First-principles data

Experiment gives C2H7NS (Cc) a = 5.187, b = 9.311, c = 8.847 Å (193 K, X-ray diffraction, on the paper's own axes). When C$_{2}$H$_{7}$NS (Cc) is calculated with HSE06+D3 (remark: doubtful: two programs disagree under rVV10), the lattice constant b is 9.256 Å. Measurements on C3H6NSb (C2/c) find a = 11.313, b = 6.175, c = 16.701 Å (single crystal, 173 K, single-crystal X-ray diffraction, on the paper's own axes). We ran r2SCAN+D3(BJ) on C$_{3}$H$_{6}$NSb (C2/c) (remark: doubtful) and found that its lattice constant b is 6.108 Å and its lattice constant c is 16.46 Å. Experimentally, C3H9Br2IS (C2/c) has a = 15.057, b = 9.757, c = 14.982 Å (single crystal, 293 K, single-crystal X-ray diffraction, on the paper's own axes). We ran HSE06 on C$_{3}$H$_{9}$Br$_{2}$IS (C2/c) (remark: doubtful: two programs disagree under PBEsol) and found that its lattice constant b is 10.12 Å. In experiments on C16H22O8 (P-1), a = 7.752, b = 9.354, c = 6.814 Å (293 K, X-ray diffraction, on the paper's own axes). We ran r2SCAN+D3(BJ) on C16H22O8 (P-1) (at 1 GPa) and found that its lattice constant b is 7.370 Å, its lattice constant c is 9.013 Å, its density is 1.458 g/cm³, its mean distance to the nearest neighbour is 1.142 Å, its shortest distance from O to its first shell of neighbours is 1.209 Å and its longest distance from O to its first shell of neighbours is 1.458 Å. When C7H6N4S (P-1) is calculated with r2SCAN+D3(BJ), the lattice constant b is 8.579 Å, the lattice constant c is 11.81 Å, the density is 1.544 g/cm³, the mean distance to the nearest neighbour is 1.228 Å, the shortest distance from C to its first shell of neighbours is 1.087 Å and the longest distance from C to its first shell of neighbours is 1.483 Å. When HfTe5 (Cmcm) is measured, a = 3.974, b = 14.492, c = 13.73 Å (diffraction, on the paper's own axes). When hafnium pentatelluride (Cmcm) (-3% axial strain in the [100] direction) is calculated with r2SCAN+D3(BJ) (remark: doubtful), the lattice constant b is 14.78 Å and the longest distance from Hf to its first shell of neighbours is 2.966 Å. When C14H8Hg2I4S6 (P-1) is measured, a = 7.863, b = 8.193, c = 10.465 Å (single crystal, 100 K, single-crystal X-ray diffraction, on the paper's own axes). We ran HSE06+D3 on C$_{14}$H$_{8}$Hg$_{2}$I$_{4}$S$_{6}$ (P-1) (remark: doubtful: the cell may not be fully relaxed) and found that its lattice constant b is 8.341 Å and its lattice constant c is 10.57 Å. We ran r2SCAN on K$_{2}$N$_{2}$F (C2/m) (remark: doubtful: two programs disagree under PBEsol) and found that its lattice constant b is 3.783 Å. When Pb3O4 (minium, P42/mbc) is measured, the density is 8.926 g/cm³ (X-ray density). We ran r2SCAN on Pb3O4 (Pbam) and found that its lattice constant b is 9.963 Å, its lattice constant c is 3.455 Å, its density is 9.574 g/cm³ and its mean distance to the nearest neighbour is 2.234 Å. In experiments on C18H24N2O4 (P-1), a = 5.226, b = 6.893, c = 12.162 Å (single crystal, 93 K, single-crystal X-ray diffraction, on the paper's own axes). When C$_{18}$H$_{24}$N$_{2}$O$_{4}$ (P-1) is calculated with HSE06+D3, the lattice constant b is 6.829 Å, the lattice constant c is 12.10 Å, the density is 1.332 g/cm³, the mean distance to the nearest neighbour is 1.126 Å, the shortest distance from O to its first shell of neighbours is 1.014 Å and the longest distance from O to its first shell of neighbours is 1.276 Å. In experiments on C5H10N10O2 (P-1), a = 7.296, b = 7.97, c = 10.126 Å (single crystal, 100 K, single-crystal X-ray diffraction, on the paper's own axes). When C$_{5}$H$_{10}$N$_{10}$O$_{2}$ (P-1) is calculated with r2SCAN+D3(BJ), the lattice constant b is 7.873 Å, the lattice constant c is 10.11 Å, the density is 1.475 g/cm³ and the mean distance to the nearest neighbour is 1.130 Å. Measurements on HBr (Cmc21) find a = 6.12, b = 5.44, c = 5.614 Å (diffraction, on the paper's own axes). Measurements on unstrained HBr (cubic, Fm-3m) find a density of 2.78 g/cm³ (100 K). We ran r2SCAN+D3(BJ) on hydrogen bromide phase III (under biaxial strain of +2.4% in the (001) plane) and found that its lattice constant b is 5.370 Å, its density is 2.968 g/cm³, its mean distance to the nearest neighbour is 1.450 Å, its shortest distance from Br to its first shell of neighbours is 1.450 Å, its longest distance from Br to its first shell of neighbours is 1.450 Å and its strain normal to the (001) plane is -1.703 %. When C$_{8}$H$_{8}$N$_{4}$O$_{2}$ (P2$_{1}$/c) is calculated with HSE06+D3 (remark: doubtful: two programs disagree under rVV10), the lattice constant b is 3.953 Å. When C$_{18}$H$_{10}$Cl$_{2}$N$_{2}$O$_{4}$ (P2$_{1}$/c) is calculated with r2SCAN+D3(BJ) (remark: doubtful: two programs disagree under rVV10), the lattice constant b is 3.748 Å. When Au$_{3}$Ag$_{2}$Zn (Cmmm) is calculated with r2SCAN (remark: doubtful), the lattice constant b is 12.52 Å. As measured, C10H2CuF12O4 (P-1) has a = 5.53, b = 6.038, c = 11.266 Å (248 K, X-ray diffraction, on the paper's own axes). We ran r2SCAN+D3(BJ) on C$_{10}$H$_{2}$CuF$_{12}$O$_{4}$ (P-1) (at p = 4 GPa) (remark: doubtful: two programs disagree under rVV10) and found that its lattice constant b is 5.665 Å and its change in volume is -17.03 %. When AlIn$_{2}$Sb$_{3}$ (Imm2) is calculated with r2SCAN (remark: doubtful: the cell may not be fully relaxed), the lattice constant b is 35.37 Å, the lattice constant c is 6.081 Å, the shortest distance from Al to its first shell of neighbours is 2.812 Å and the longest distance from Al to its first shell of neighbours is 3.723 Å. We ran r2SCAN+D3(BJ) on C$_{2}$H$_{9}$N$_{4}$O$_{4}$As (Cc) (at p = 1 GPa) (remark: doubtful: two programs disagree under rVV10) and found that its lattice constant b is 6.556 Å, its lattice constant c is 16.03 Å and its change in volume is -4.984 %. Experimentally, CO2 (solid, Pa-3) has a density of 1.627 g/cm³ (143 K). When carbon dioxide (Pnma) is calculated with HSE06+D3, the lattice constant b is 5.291 Å, the lattice constant c is 3.783 Å, the density is 1.590 g/cm³ and the mean distance to the nearest neighbour is 1.162 Å. We ran r2SCAN+D3(BJ) on SiClF3 (Cmc21) (at 3 GPa) and found that its lattice constant b is 9.682 Å, its lattice constant c is 4.561 Å, its density is 2.693 g/cm³, its mean distance to the nearest neighbour is 1.647 Å and its mean distance from the Si site to its 3 nearest neighbours is 1.565 Å. Experiment gives C22H4F8O2 (P-1) a = 4.894, b = 5.627, c = 14.684 Å (single crystal, 296 K, single-crystal X-ray diffraction, on the paper's own axes). When C$_{22}$H$_{4}$F$_{8}$O$_{2}$ (P-1) is calculated with r2SCAN+D3(BJ) (remark: doubtful: two programs disagree under rVV10), the lattice constant b is 5.397 Å. We ran HSE06+D3 on C$_{2}$H$_{8}$ClN$_{5}$O (P-1) and found that its lattice constant b is 6.155 Å, its lattice constant c is 8.748 Å, its density is 1.572 g/cm³, its mean distance to the nearest neighbour is 1.138 Å, its shortest distance from O to its first shell of neighbours is 0.973 Å and its longest distance from O to its first shell of neighbours is 0.980 Å. In experiments on C36H30N4 (P-1), a = 6.993, b = 9.675, c = 10.909 Å (single crystal, 296 K, single-crystal X-ray diffraction, on the paper's own axes). We ran rVV10 on C$_{36}$H$_{30}$N$_{4}$ (P-1) and found that its lattice constant b is 9.381 Å, its lattice constant c is 10.63 Å, its density is 1.291 g/cm³, its mean distance to the nearest neighbour is 1.169 Å, its shortest distance from H to its first shell of neighbours is 1.088 Å and its longest distance from H to its first shell of neighbours is 1.102 Å. When C3H6N8 (P-1) (at 0.5 GPa) is calculated with r2SCAN+D3(BJ) (remark: doubtful: two programs disagree under rVV10), the lattice constant b is 6.931 Å.